{"compound": "Ca6N2SbAs", "space_group": "Fm-3m", "method": "DFT (PBE)", "volume [Å³/atom]": 22.4}
{"compound": "CuMnO2", "space_group": "P-1", "method": "DFT (PBE)", "largest spin moment on one atom [μB]": 3.439, "lab value": "ordered moment 3.03 μB (triclinic low-temperature crednerite (C-1 setting), for Mn, 4 K, neutron powder diffraction)"}
{"compound": "germanium oxide (GeO2)", "space_group": "P6_422", "method": "AM05", "mean electron effective mass [m_e]": 0.39}
{"compound": "YGaAlN3", "space_group": "Imm2", "method": "DFT (PBE)", "theoretical band gap [eV]": 1.37}